Computed values

| Crystal | Symmetry | System | Theory | Remark | Result | expt. |
|---|---|---|---|---|---|---|
| HfZrCSi | P4/mmm | - | MACE-MPA-0 (machine-learned potential) | - | elastic constant C44 68.52 GPa; Poisson's ratio (Hill average) 0.240; longitudinal speed of sound in a polycrystal 5.956 km/s; transverse speed of sound in a polycrystal 3.483 km/s; elastic Debye temperature 454.2 K | - |
| alpha-lithium aluminate | - | uniaxial strain ε = -4.5% along [0001] | PET-OMat-S (machine-learned potential) | without LO-TO splitting | top optical phonon 717 cm-1 | - |
| ordered Mg0.75Hg0.25Se | P-43m | - | PET-OMat-S+D3(BJ) (machine-learned potential) | - | longitudinal speed of sound in a polycrystal 3.839 km/s; transverse speed of sound in a polycrystal 1.717 km/s; elastic Debye temperature 192.9 K | - |
| NbGa3 | I4/mmm | -0.75% biaxial strain in the (001) plane | r2SCAN | - | volume 15 Å³/atom | unstrained NbGa3 (I4/mmm): volume 15.69 Å³/atom (diffraction) |